With r²SCAN50, we obtain for ordered InAs₀.₇₅Sb₀.₂₅ (R3m) a theoretical Eg (direct) of 1.742 eV.

With TM, we obtain for ordered InBr₀.₅Cl₀.₅ (Pm) a volume per atom of 29.0 A^3/atom.

Calculations on SbNTe (P2₁/c) (+1% biaxial strain in the (001) plane) with HSE06+D3(BJ) yield an average in-plane stress (σxx + σyy)/2 (tensile > 0) of 0.096 GPa.

Calculations on ordered AlAs₀.₂₅Sb₀.₇₅ (I4̄2m) with r2SCAN meta-GGA (remark: without LO-TO splitting) yield a highest phonon wavenumber at q = 0 (without LO–TO splitting) of 354 cm⁻¹.

Calculations on CaCd₂Zn₂Te₅ (R3m) (+1.5% uniaxial strain along [0001]) with r2SCAN meta-GGA yield a strain energy per atom of 1.415 meV/atom and a σ_uniaxial (tensile > 0) of 0.896 GPa.

With MACE-MPA-0 (machine-learned potential), we obtain for alpha-Ta₂C (+3.6% shear strain between [11-20] and [1-100]) a strain energy per atom of 8.937 meV/atom and a shear stress of 5.768 GPa.

With DFT (PBEsol), we obtain for Ti₂FeZn₃ (R3̄m) (remark: doubtful) a θD^el of 467.5 K.

Calculations on Hg₃Zn₂STe₄ (Cm) with B1WC yield a theoretical band-gap energy of 0.59 eV.

With OFR2, we obtain for BaAuZn₂ (R3m) a theoretical band-gap energy of 0.00 eV.

Calculations on La2TiNbGe2 (P-4m2) (+2% biaxial strain in the (001) plane, other dimensions held) with HSE06 hybrid DFT yield a theoretical band-gap energy of 0.00 eV.

Calculations on AgAsF4 (P4/mmm) with DFT (PBEsol) yield an E_f of -1.53 eV per atom.

With HSE06+D3(BJ), we obtain for ordered Ti₀.₅Hf₀.₅S₂ (P6̄m2) a theoretical Eg (direct) of 1.460 eV.

Calculations on diamond (C) (+1.2% uniaxial strain along [111]) with LCBOP (force field) yield a volume per atom of 5.7 A^3/atom. Experiment gives unstrained C (Fd-3m) a volume of 5.67 Å³/atom (diffraction).

With MACE-MPA-0 (machine-learned potential), we obtain for Sr₃ZrAl₂O₉ (P3̄m1) an elastic tensor component C44 of 73.52 GPa, an isotropic Poisson ratio (VRH) of 0.305, a vL (polycrystal) of 7.002 km s⁻¹, an isotropic aggregate VS of 3.706 km s⁻¹ and a θD^el of 532.9 K.

With SG4, we obtain for GeSbAs₂ (Cm) (remark: doubtful: it relaxed to a cell whose proportions differ from the given one's by over 8%) a volume per atom of 21.6 A^3/atom.

With r2SCAN meta-GGA, we obtain for InAl₄P₄Sb (R3m) (+1.5% uniaxial strain along [11-20]) a mean transverse strain ε_trans of -0.373 %.

With HSE06 hybrid DFT, we obtain for TaTiN (P3̄m1) (remark: doubtful: it includes the strain energy of another functional's geometry) an E_f of -1.21 eV per atom.

Calculations on PtIr2Cu3 (P-6m2) (+0.75% biaxial strain in the (0001) plane) with optB88-vdW yield a N(E) within ~0.2 eV of EF of 1.137 states/eV per atom, a strain energy per atom of 2.396 meV/atom and an average in-plane stress (σxx + σyy)/2 (tensile > 0) of 2.978 GPa.

Calculations on TiCoPtAl (I4̄m2) with HSE06 hybrid DFT yield an E_f of -0.79 eV per atom.

With PET-MAD-S 1.6 (machine-learned potential), we obtain for SnZn₄Se₅ (I4̄m2) a frequency of the lowest Γ-point optical mode (negative values denote imaginary frequencies) of -34.85 cm⁻¹.

With MVS, we obtain for SrCu₂Te₂ (I4/mmm) (+1.2% uniaxial strain along [100]) a theoretical Eg (direct) of 1.036 eV.

Calculations on W2SeS2Te (Cm) with HSE06 hybrid DFT yield a theoretical Eg (direct) of 1.028 eV.

Calculations on Cd₂SnSiP₄ (I4̄) (+2.4% biaxial strain in the (110) plane, other dimensions held) with DFT-LDA yield a theoretical band-gap energy of 0.70 eV.

Calculations on MgCdGe₂P₄ (I4̄) with DFT (PBEsol) yield an elastic tensor component C13 of 57.49 GPa, an elastic tensor component C33 of 89.82 GPa, an elastic tensor component C44 of 45.95 GPa, an isotropic Poisson ratio (VRH) of 0.296, a vL (polycrystal) of 5.499 km s⁻¹ and an isotropic aggregate VS of 2.958 km s⁻¹.